Simulation summary

As measured, SrCl2 (Fm-3m) has a formation enthalpy of -828.4 kJ/mol (298 K).
Q: What does HSE06 give for fluorite-type SrCl2 (Fm-3m)?
A: The energy of formation is -2.68 eV/atom.

Task: estimate the r2SCANh result for columbite MnNb2O6.
Answer: energy of formation -2.80 eV/atom

Task: estimate the BEEF-vdW result for Ba2GdInSe5 (Cmc21).
Answer: energy of formation -1.69 eV/atom

Q: What does HSE06 give for YNi2B2C (I4/mmm)?
A: The energy of formation is -0.49 eV/atom.

Q: What does rVV10 give for BiMnO3 (C2/c)?
A: The energy of formation is -1.59 eV/atom.

Task: estimate the MS2 result for orthorhombic GeN2Zn.
Answer: energy of formation -0.24 eV/atom

Experimentally, MnTe2 (Pa-3) has a formation enthalpy of -124.7 kJ/mol, or -0.4308 eV/atom (powder, 298 K, EMF with liquid electrolyte).
Task: estimate the r2SCAN+rVV10, corrected for spin-orbit coupling result for pyrite-type MnTe2.
Answer: energy of formation -0.40 eV/atom

Q: What does r2SCAN give for Ni2TiAl (Fm-3m)?
A: The energy of formation is -0.64 eV/atom.

In the lab, CaNb2O6 (Pbcn) shows a formation enthalpy of -2664 kJ/mol (powder, 298.15 K).
Task: estimate the r2SCAN result for fersmite (CaNb2O6).
Answer: energy of formation -3.13 eV/atom

Q: What does revPBE give for spinel FeO4V2?
A: The energy of formation is -1.79 eV/atom.

Task: estimate the MS2 result for Cs2CdGe3S8 (P212121).
Answer: energy of formation -0.80 eV/atom

Measurements on CsF (Fm-3m) find a formation enthalpy of -554.7 kJ/mol, or -2.875 eV/atom (B1, 298.15 K).
Q: What does PET-MAD (a learned potential that was trained on r2SCAN), at its own relaxed structure and not DFT's give for rock-salt CsF (Fm-3m)?
A: The energy of formation is -2.87 eV/atom.

Task: estimate the HSE06+D3 result for orthorhombic ErSi (No. 63).
Answer: energy of formation -1.00 eV/atom

Task: estimate the B3LYP result for orthorhombic BeN2Si.
Answer: energy of formation -1.31 eV/atom

Measurements on Cu2S4SnZn (I-4) find a formation enthalpy of -467.6 kJ/mol.
Q: What does HSEsol give for kesterite Cu2S4SnZn?
A: The energy of formation is -0.61 eV/atom.

Q: What does PBEsol give for monoclinic Hg3Se4Tl2 (No. 15)?
A: The energy of formation is -0.24 eV/atom.